DFT results

monoclinic HfZr2TiO8 in P2/m; r2SCAN meta-GGA; cell volume per atom 12.2 Å3/atom
Ge5Si3 in P3m1, -2.4% uniaxial strain along [11-20]; DFT-LDA; cell volume per atom 20.6 Å3/atom
Co2Pd in P-3m1; MEAM (force field); cell volume per atom 12.5 Å3/atom
tetragonal STO in P4mm; rigid-ion Morse (force field) (remark: doubtful); cell volume per atom 12.1 Å3/atom; vs lab value: SrTiO3 (Pm-3m): volume = 11.91 Å³/atom (diffraction)